Simulation summary

Within DFT (LDA), a 2D sheet of VNbSe₄ (keeping the VNbS₄ lattice) is found to have a density of electronic states g(E) within roughly 0.2 eV on either side of the Fermi level of 1.064 states/eV per atom.

L12 ScPt3 in Pm-3m was studied in DFT-PBEsol (remark: without LO-TO splitting), where its top zone-centre optical mode equals 240 1/cm.

WMoS4 in P-6m2 (+3.6% shear strain between [1-100] and [0001]) was studied in DFT (LDA) (remark: doubtful), where its electron effective mass m* equals 0.52 m₀.

Within GFN1-xTB (tight binding), PbSi₅N₈ in #6 is found to have a calculated electronic band gap of 2.09 eV.

Within DFT-r2SCAN, YSc2N3 in P-3m1 (+2% uniaxial strain along [0001], other dimensions held) (remark: without LO-TO splitting) is found to have a top zone-centre optical mode of 621 1/cm.

Within DFT (LDA), Ga3PAs2 in P3m1 (remark: doubtful: it includes the strain energy of another functional's geometry) is found to have an E_form of -0.35 eV/atom.

Within DFT-PBEsol, a sheet of SbInSe2Te is found to have a length of lattice vector a of 4.090 angstrom, an average distance from each atom to its closest neighbor of 2.835 angstrom, a geometric thickness (center to center of the outermost atoms) of 6.615 angstrom, a shortest Sb–X distance (X in the first shell) of 2.794 angstrom and a distance from antimony to the furthest atom in its first coordination sphere of 2.979 angstrom.

GeSi₂N₄ in #160 (uniaxial [0001] strain of +3%) was studied in DFT-PBE, where its length of lattice vector a equals 5.604 angstrom, its lattice parameter c equals 14.26 angstrom, its ρ_calc equals 4.749 g/cm³, its average distance from each atom to its closest neighbor equals 1.873 angstrom, its shortest Si–X distance (X in the first shell) equals 1.808 angstrom and its distance from silicon to the furthest atom in its first coordination sphere equals 1.948 angstrom.

Within PBE+D3(BJ), SnS₂ in #227 is found to have a calculated E_g^dir of 1.209 eV. Measurements on SnS2 (CdI2 type (C6), P-3m1) find a smallest direct gap of 2.88 eV (direct transition, optical absorption).

Within PBE+D3(BJ), MgSn₅O₆ in #6 (pressurized to 2.5 GPa) is found to have a hole conductivity effective mass (directional harmonic mean) of 0.809 m₀.

Within DFT-PBEsol, WCo₆ in #139 is found to have a density of electronic states g(E) within roughly 0.2 eV on either side of the Fermi level of 1.177 states/eV per atom, a spin polarization P close to the Fermi level of -54.85 % and a largest atomic spin magnetic moment of 1.635 Bohr magnetons.

ordered Sn₀.₅Ge₀.₅ in #156 was studied in DFT-PBEsol, where its density of electronic states g(E) within roughly 0.4 eV on either side of the Fermi level equals 0.161 states/eV per atom.

W2Mo2S3Se5 in P3m1 (-2% biaxial strain in the (0001) plane) was studied in PBE+D3(BJ), where its average volume per atom equals 18.2 A^3/atom.

HfZrGe2O8 in Pmmm was studied in HSEsol, where its calculated electronic band gap equals 2.50 eV.

SrCuPbO4 in I4mm was studied in DFT-r2SCAN, where its calculated electronic band gap equals 0.00 eV.

Rb2LiCo3F12 in C2/m was studied in DFT-r2SCAN, where its largest atomic spin magnetic moment equals 3.220 Bohr magnetons.

Within DFT-PBE, InGaP2 in P3m1 (-3% uniaxial strain along [1-100]) is found to have an average volume per atom of 23.3 A^3/atom.

ordered Hf₀.₂₅Zr₀.₇₅O₂ in #3 was studied in DFT-PBE, where its ρ_calc equals 6.344 g/cm³, its average distance from each atom to its closest neighbor equals 2.054 angstrom, its length of lattice vector a equals 4.971 angstrom, its lattice parameter b equals 5.797 angstrom, its lattice parameter c equals 5.270 angstrom and its interaxial angle β in the conventional cell equals 90.30 degrees.

Within DFT-r2SCAN, zinc-blende GaBi in #216 is found to have an average volume per atom of 31.9 A^3/atom.

Within DFT-PBE, La₂NiZnS₆ in #148 is found to have a length of lattice vector a of 6.918 angstrom, a lattice parameter c of 14.48 angstrom, a ρ_calc of 4.931 g/cm³, an average distance from each atom to its closest neighbor of 2.447 angstrom, a shortest Ni–X distance (X in the first shell) of 2.319 angstrom and a distance from nickel to the furthest atom in its first coordination sphere of 2.319 angstrom.

Al₄WC₅ in #166 was studied in MACE-MPA-0 (machine-learned potential), where its C11 equals 288.9 GPa, its C12 equals 192.1 GPa, its C13 equals 114.6 GPa, its C33 equals 303.1 GPa and its C44 equals -79.79 GPa.

Within GFN1-xTB (tight binding), Co₂NiSi₆ in #139 (+2% (001) biaxial strain) is found to have an energy difference ΔE with respect to the unstrained lattice of 4.535 meV atom⁻¹ and an average in-plane stress (tensile positive) of 2.443 GPa.

A sheet of MnZnPCl was studied in HSE03 (remark: not the ground state; doubtful), where its electron affinity (EA) equals 3.93 eV.

Within DFT-PBE, MnRuCo₂Pb₂ in #164 (uniaxial ε_[11̄00] = +1.5%, ε_⊥ = 0) is found to have a net magnetic moment μ of 0.94 Bohr magnetons per atom.

Within MACE-MPA-0 (machine-learned potential), NiCoAl in #216 is found to have a C44 of 20.37 GPa, a Voigt-Reuss-Hill Poisson ratio ν_VRH of 0.431, a polycrystalline longitudinal sound velocity of 5.141 km s⁻¹, a v_t (polycrystal) of 1.785 km s⁻¹ and an elastic Debye temperature θ_D of 251.4 K.

Within AM05, Pt2In3Al in Cmmm is found to have an E_form of -0.49 eV/atom.

C14 Laves phase CaLi₂ was studied in DFT-PBEsol, where its ρ_calc equals 1.100 g/cm³, its average distance from each atom to its closest neighbor equals 3.229 angstrom, its length of lattice vector a equals 6.129 angstrom, its lattice parameter c equals 10.01 angstrom and its avg. NN distance at the Li site (6 neighbors) equals 3.069 angstrom. Measurements on it find a = 6.29, c = 10.268 Å (powder).

Ge₅Si₂C in #156 (+0.5% (0001) biaxial strain) was studied in GFN1-xTB (tight binding), where its average volume per atom equals 21.0 A^3/atom.

C15 YPt₂ was studied in CHGNet 0.3.0 (machine-learned potential), where its average volume per atom equals 19.1 A^3/atom. Measurements on it find a volume of 18.22 Å³/atom (diffraction).

Within DFT (LDA), BN in #42 (uniaxial [100] strain of -1.2%) (remark: without LO-TO splitting) is found to have a top zone-centre optical mode of 1429 1/cm. In experiments on unstrained BN (hexagonal, P63/mmc), the highest zone-centre phonon is 1370 cm⁻¹ (Lorentz oscillator parameters from literature infrared data).

marcasite-type RuP₂ (uniaxial [100] strain of +1%) was studied in DFT-r2SCAN, where its calculated electronic band gap equals 0.58 eV. Measurements on unstrained RuP2 (Pnnm) find an optical gap of 0.8 eV (298 K).

Within MACE-MPA-0 (machine-learned potential), IrCu₃Al₈ in #5 is found to have an E_form of -0.31 eV/atom.